DFT results

crystal & symmetry & system & functional & remark & result & experiment \\
\hline
Ba4MgTa10O30 & Imm2 & (010) surface & r2SCAN meta-GGA & - & surface energy per unit area 1.6 J m⁻² & - \\
Ti6Pb2O & P-3m1 & (0001) surface & r2SCAN meta-GGA & - & r2SCAN molecular adsorption energy of CH₄ -0.06 eV & - \\
Sc16Ge15MoO56 & C2/m & - & r2SCAN meta-GGA & - & calculated density 5.20 g cm⁻³; energy above the convex hull of competing phases 17 meV atom⁻¹; cohesive energy 6.03 eV atom⁻¹ & - \\
MnAu12Zn3 & P-6m2 & - & r2SCAN meta-GGA & - & largest site-resolved magnetic moment 4.39 Bohr magnetons; volume magnetization μ_0M 0.00 T; magnitude of the spin polarization at the Fermi level 0.00 %; min(E_non-FM) − E_FM -23 meV per magnetic atom & - \\
CaCu3Ti4O12 & Im-3 & - & r2SCAN meta-GGA & - & largest site-resolved magnetic moment 0.64 Bohr magnetons; volume magnetization μ_0M 0.00 T; min(E_non-FM) − E_FM -6 meV per magnetic atom & ordered moment = 0.796 μB (for Cu, 2 K, four-circle neutron diffraction) \\
SrAuIn & Pnma, no. 62 & neutral gold-site vacancy (VAu) & r2SCAN meta-GGA & - & total magnetic moment change ΔM upon vacancy formation 0.00 Bohr magnetons & - \\
Ag2BeSnS4 & I-4 & - & r2SCAN+rVV10 & - & atomic volume 21 Å^3/atom & - \\
AcVO₄ & I4₁/amd, no. 141 & - & r2SCAN+U & - & calculated density 5.79 g cm⁻³; energy above the convex hull of competing phases -241 meV atom⁻¹ & - \\
CeMnGe & P4/nmm, no. 129 & - & r2SCAN meta-GGA & - & modulus of rigidity (G) 46 GPa; Young's modulus E 111 GPa & - \\
InAsO₃ & Pnma, no. 62 & - & HSE06 hybrid DFT & - & calculated E_g (direct) 3.52 eV & - \\
Sc₂Mg₂Co & I4/mmm, no. 139 & (001) surface plane & r2SCAN meta-GGA & on (001), next to Mg and Sc & r2SCAN dissociative adsorption energy of H₂ (adjacent fragments) -0.31 eV & - \\
La4Co2Sn5 & C2/m & (20-1) surface & r2SCAN meta-GGA & on (20−1), with the saddle 0.31 eV below the gas & r2SCAN NH₃(g) dissociative chemisorption barrier 0.00 eV & - \\
YPt₂Sn & P6₃/mmc, no. 194 & - & r2SCAN+rVV10 & - & E_form -1.1 eV atom⁻¹ & - \\
BaMg₂Si₂O₇ & C2/c, no. 15 & neutral silicon-site vacancy (VSi) & r2SCAN meta-GGA & - & total magnetic moment change ΔM upon vacancy formation 0.00 Bohr magnetons & - \\
KCuZrTe₃ & P2₁/m, no. 11 & - & r2SCAN+rVV10 & - & net magnetization 0.0 Bohr magnetons per atom & - \\
InSnTe₂ & R3̄m, no. 166 & - & r2SCAN+rVV10 & - & atomic volume 31 Å^3/atom & - \\
Li3La2(BO3)3 & P21/c & interstitial H & r2SCAN, against HSE06's band edges & - & donor ionization energy 2.84 eV; energy separation between the deepest defect level and the nearest band edge 2.84 eV; acceptor energy level E_A measured from the top of the valence band 3.85 eV; H⁺ interstitial formation energy at the top of the valence band (chemical potential from H₂ gas) -1.85 eV & - \\
MoPt₅ & C2/m, no. 12 & slab: large & r2SCAN meta-GGA & - & meta-GGA (r2SCAN) adsorption energy for *H -0.64 eV; r2SCAN-calculated adsorption energy E_ads for CO -1.923 eV; r²SCAN adsorption energy difference ΔE_H − ΔE_CO 1.28 eV & - \\
ZrCo2Si2 & I4/mmm & (104) surface, no spin & r2SCAN meta-GGA & - & surface energy per unit area 2.3 J m⁻² & - \\
BaMn₃O₆ & P2₁/c, no. 14 & - & r2SCAN meta-GGA & - & E_form -2.3 eV atom⁻¹ & - \\
CaLaPd₄Si₄ & P4/mmm, no. 123 & (113) surface plane & r2SCAN meta-GGA & - & work function φ 3.9 eV & - \\
GaSiTe & R-3m & - & r2SCAN+D4 & - & modulus of rigidity (G) 23 GPa; Young's modulus E 57 GPa & - \\
Cd₃In₂Se₆ & P3m1, no. 156 & - & r2SCAN+rVV10 & - & atomic volume 28 Å^3/atom & - \\
barium tetragermanate-type BaSi₄O₉ & P321, no. 150 & iron interstitial (Feᵢ) & the study of a defect (r2SCAN, against HSE06's band edges) & - & mid-gap defect formation energy in the most favourable chemical-potential limit 3.05 eV; interstitial E_f at E_F = E_g/2 (elemental chemical potential) 3.05 eV & - \\
HfSe₂ & Fd3̄m, no. 227 & - & r2SCAN meta-GGA & - & calculated density 7.16 g cm⁻³; energy above the convex hull of competing phases 12 meV atom⁻¹; cohesive energy 5.35 eV atom⁻¹ & HfSe2 (P-3m1): density = 7.46 g/cm³ \\
Fe8Co2Ga & C2/m & (51-1) surface & r2SCAN meta-GGA & - & surface energy per unit area 2.4 J m⁻² & - \\
Ho3Pd8Sb4 & Fm-3m & - & r2SCAN meta-GGA & - & atomic volume 19 Å^3/atom & - \\
SrYCuTe₃ & Pnma, no. 62 & - & HSE06 hybrid DFT & - & calculated E_g (direct) 1.25 eV; calculated band gap with SOC 0.99 eV & - \\
Y₂InGe₂ & Cmmm, no. 65 & - & r2SCAN meta-GGA & - & net magnetization 0.0 Bohr magnetons per atom & - \\
AgTe5 & Cmcm & - & r2SCAN+rVV10 & - & E_form 0.0 eV atom⁻¹ & - \\
KPt₂Se₃ & R3̄m, no. 166 & - & r2SCAN+rVV10 & - & calculated density 7.41 g cm⁻³; energy above the convex hull of competing phases -35 meV atom⁻¹; cohesive energy 4.26 eV atom⁻¹ & - \\
AgSi₂P₃ & Cc, no. 9 & (133̄) surface plane & band alignment (HSE06, as a correction to r2SCAN+rVV10) & - & HSE06 driving force for photocatalytic H₂ evolution at pH 7 -0.56 eV; OER driving force of photogenerated holes at pH 7 from HSE06 0.20 eV; lower of the HER and OER driving forces at pH 7 for the most stable facet (HSE06) -0.56 eV & - \\